According to MS2, ThOTe (P4/nmm, No. 129) has a V/N of 21 Å³/atom. When it is measured, the volume is 21.27 Å³/atom (100 K, diffraction).
At the r²SCAN+rVV10 level, Ni2ZrAl (Fm-3m) shows a V/N of 14 Å³/atom.
According to vdW-DF3-opt2, CsLaP4O12 (P21) has a V/N of 16 Å³/atom. Measurements on it find a volume of 16.23 Å³/atom (293 K, diffraction).
At the PBE+D3 level, LuNi$_{2}$B$_{2}$C (I4/mmm, No. 139) shows a V/N of 10 Å³/atom.
According to optB86b-vdW, magnetite (Fe$_{3}$O$_{4}$) (Fd$\bar{3}$m, No. 227) has a V/N of 10 Å³/atom. As measured, it has a volume of 10.57 Å³/atom (diffraction).
According to DFT-PBE, GdIr2 (Fd-3m) has a V/N of 18 Å³/atom. Measurements on GdIr2 (Fd-3m) find a volume of 17.93 Å³/atom (diffraction).
At the HSE06+D3 level, fluorite-type LaH2 (Fm-3m) shows a V/N of 14 Å³/atom. Measurements on it find a volume of 15.00 Å³/atom (diffraction).
According to SCAN, tetragonal Mo5Si3 (I4/mcm) has a V/N of 14 Å³/atom. In the lab, it shows a volume of 14.17 Å³/atom (diffraction).
At the DFT (LDA) level, gamma-InSe (R3m, No. 160) shows a V/N of 28 Å³/atom.
According to revTPSS, wurtzite AlN has a V/N of 10 Å³/atom. As measured, it has a volume of 10.43 Å³/atom (diffraction).
According to r²SCAN-L, frankdicksonite (BaF$_{2}$) has a V/N of 20 Å³/atom. As measured, it has a volume of 19.86 Å³/atom (diffraction).
According to rev-vdW-DF2, the Ce-Pd-Bi compound Ce$_{3}$Pd$_{3}$Bi$_{4}$ (I$\bar{4}$3d, No. 220) has a V/N of 25 Å³/atom.